## Cu<sub>2</sub>ZnSnTe<sub>2</sub>Se<sub>2</sub> (space group C2)
r2SCAN meta-GGA results
volume: 25.8 Å³ per atom

## ordered GaSb<sub>0.125</sub>P<sub>0.875</sub> (space group F-43m)
r2SCAN meta-GGA results
volume: 21.3 Å³ per atom

## HgTh2N2 (space group I4/mmm)
r2SCAN meta-GGA results
volume: 21.7 Å³ per atom

## Ba7B4S13 (space group C2/c)
HSEsol results
volume: 25.1 Å³ per atom
observed: volume 25.84 Å³/atom (diffraction)

## CaFeSi2O6 (space group C2/c)
r2SCAN+U+rVV10 results
volume: 11.2 Å³ per atom
observed: volume 11.25 Å³/atom (diffraction)

## TaBO<sub>4</sub> (space group I4<sub>1</sub>/amd)
r2SCAN meta-GGA results
volume: 8.8 Å³ per atom
observed: volume 8.82 Å³/atom (diffraction)

## ZnBe<sub>2</sub>Te<sub>3</sub> (space group Cc)
r2SCANh results
volume: 24.4 Å³ per atom

## Ca2ZnN (space group Cmcm)
r2SCAN meta-GGA results
volume: 20.4 Å³ per atom